Calculated properties

At the PBEsol level, the (11$\bar{2}$0) face of GaAlAsSb in P3m1 (4.2 Å thin film) shows an ionization potential of 5.39 eV.
At the LDA level, the (010) face of Al$_5$InN$_6$ in C2/m (8.9 Å thin film) (remark: doubtful: it includes the strain energy of another functional's geometry) shows a surface energy of 3.50 J/m².
At the PBEsol level, a neutral missing Mg atom ($\mathrm{v_{Mg}}$) (site 1 of 2) in Mg$_2$TaMoO$_6$ in R3 (40-atom supercell) (remark: not the ground state) shows a mean outward shift of the defect site's first shell of neighbours of 0.153 Å and a largest shift of a host atom of 0.209 Å.
According to PBE, the (010) surface of YAlGe in Cmcm (5.2 Å film) (remark: doubtful: it includes the strain energy of another functional's geometry) has a surface energy of 1.19 J/m².
At the PBE+D3(BJ) level, TiSnS$_3$Se in P3m1 shows a lattice constant a of 3.554 Å and a lattice constant c of 11.53 Å.
According to vdW-DF-cx, a neutral missing Se atom ($\mathrm{v_{Se}}$) in rock salt tin selenide (Sn-rich limit, 32-atom supercell) (remark: doubtful: it includes the strain energy of another functional's geometry) has a defect formation energy of 1.72 eV.
At the AM05 level, a substitutional O impurity at the N site ($\mathrm{O_{N}}$) (site 2 of 7) in Sc$_2$In$_3$Al$_2$N$_7$ in R3m (14.3% O doping) shows a calculated widest gap near the Fermi level of 0.517 eV and a calculated gap between filled and empty levels of 0.000 eV.
According to HSE06@PBE, the (010) face of ordered GeS$_{0.4}$Te$_{0.6}$ in Cm (6.0 Å thin film) has an electron affinity of 4.02 eV.
At the PET-OMat-S (machine-learned potential) level, HfTi$_2$Nb$_2$C$_2$N$_3$ in Imm2 shows a shear modulus (Hill average) of 149.2 GPa, a Young's modulus (Hill average) of 377.2 GPa, a highest zone-centre vibration of the computed cell of 672.7 cm⁻¹, an energy of mixing from Ti3Nb2C2N3 and Hf3Nb2C2N3 in the Imm2 structure of 19.40 meV/atom, a Poisson's ratio (Hill average) of 0.264 and a longitudinal speed of sound in a polycrystal of 7.614 km/s.
At the PBE+D3(BJ) level, a neutral missing Si atom ($\mathrm{v_{Si}}$) (4-fold site) in Si$_2$CGe in R3m (28-atom supercell) shows a density of states within about 0.4 eV of the Fermi level of 0.111 states/eV per atom.
At the PBEsol level, the (11-20) surface of InAlAsSb in R3m (4.3 Å film) shows a mean distance to the nearest neighbour of 2.531 Å, a distance between the film's outermost nuclei of 3.165 Å and a shortest distance between two atoms of 2.409 Å.
At the PET-OMAD-S+D3(BJ) (machine-learned potential) level, zinc blende aluminum nitride shows a volume of 10.3 Å³ per atom. Experimentally, AlN (P63mc) has a volume of 10.43 Å³/atom (diffraction).
At the PBE level, a substitutional Ag impurity at the Zn site ($\mathrm{Ag_{Zn}}$) (12-fold site) in Ta$_4$Zn$_5$ in I4/mmm (6.67% Ag doping) shows a density of states within about 0.4 eV of the Fermi level of 0.510 states/eV per atom.
According to PBE, a substitutional Pt impurity at the Ni site ($\mathrm{Pt_{Ni}}$) (next to 4 Ni) in Cr23C6-type Ni$_{23}$B$_6$ (sublattice concentration 1/23) has a substitution energy of -0.31 eV.
According to PET-OMat-S (machine-learned potential), the (100) face of B27 titanium monosilicide (12.9 Å thin film) has a surface energy of 2.27 J/m².
According to PBEsol, a neutral missing N atom ($\mathrm{v_{N}}$) in δ′-dititanium nitride in I4$_1$/amd (Ti-rich limit, 30-atom supercell) has a defect formation energy of 0.53 eV.
According to PBE, the (010) face of SnGe$_2$N$_4$ in P2$_1$/m (8.1 Å thin film) has an ionization potential of 5.78 eV.
At the LDA level, a sheet of HfZrSe4 in C2/m (2 layers) shows an electron affinity of 5.42 eV.
At the PBEsol level, the (0001) face of GaAlO$_3$ in R$\bar{3}$ (17.9 Å thin film) shows an electron affinity of 2.98 eV.
At the PBE level, a nanosheet of ordered GeTe$_{0.25}$Se$_{0.75}$ shows a mean distance to the nearest neighbour of 2.576 Å, a height between the outermost atoms of 3.141 Å, a lattice constant a of 8.612 Å, a lattice constant b of 9.154 Å, a mean distance from Te to its 3 nearest neighbours of 2.823 Å and a mean distance from Se to its 3 nearest neighbours of 2.623 Å.
At the PBE level, Sn substituting for In (site 2 of 2) in ScIn2GaO6 in R3 (1 in 8) shows a lattice constant a of 5.409 Å, a lattice constant c of 14.38 Å, a mean distance from the doped site to its 6 nearest neighbours of 2.181 Å and a change in volume per atom of 0.706 %.
According to PBE, a substitutional Bi impurity at the Ge site ($\mathrm{Bi_{Ge}}$) (site 1 of 2) in SnGeSiN$_4$ in Pm (sublattice concentration 1/4) has a lattice constant a of 8.394 Å, a lattice constant b of 3.198 Å, a lattice constant c of 8.202 Å, a mean distance from the doped site to its 4 nearest neighbours of 2.181 Å and a change in volume per atom of 3.085 %.
According to PBE, the (010) face of ordered NiSi$_{0.5}$Ge$_{0.5}$ in Pmc2$_1$ (5.7 Å thin film) has a mean distance to the nearest neighbour of 2.285 Å, a distance between the film's outermost nuclei of 4.189 Å and a shortest distance between two atoms of 2.241 Å.
At the PBEsol level, Co$_7$Al$_9$ in Pm$\bar{3}$m shows a lattice constant a of 5.727 Å.